| formula | symmetry | observed | functional | remark | result |
|---|---|---|---|---|---|
| lithium magnesium antimonide Li2MgSb | F-43m | - | r2SCAN | - | formation energy per atom -0.35 eV atom⁻¹ |
| tin selenide (SnSe) | I4mm | SnSe (Fm-3m): volume = 27.27 Å³/atom (diffraction) | r2SCAN+rVV10 | - | volume 27.0 Å³ per atom |
| IrSbAs | P21/c | - | r2SCAN | without LO-TO splitting | highest-frequency Γ mode without LO–TO splitting 255 cm⁻¹ |
| Zn2VPO6 | R3 | - | r2SCAN+U | - | theoretical minimum vertical gap between the valence and conduction bands 1.58 eV |
| Mg3PdZn3Al2 | P-62m | - | r2SCAN | - | magnetization M 0.00 μB/atom |
| SnSbTe | P4/nmm | - | r2SCAN | - | magnetization M 0.00 μB/atom |
| CdTl3Bi intermetallic | I4mm | - | PBEsol | - | direction-averaged CLTE (PBEsol, full QHA, T = 300 K) 37.3 ppm/K; fraction of the positive thermal expansion canceled by negative-Grüneisen modes at room temperature (PBEsol) 0.0 %; adiabatic dT/dP at room temperature (DFT-PBEsol) 16.8 K/GPa |
| LiY3SiSe6S | P63 | - | r2SCAN+rVV10 | - | formation energy per atom -1.73 eV atom⁻¹ |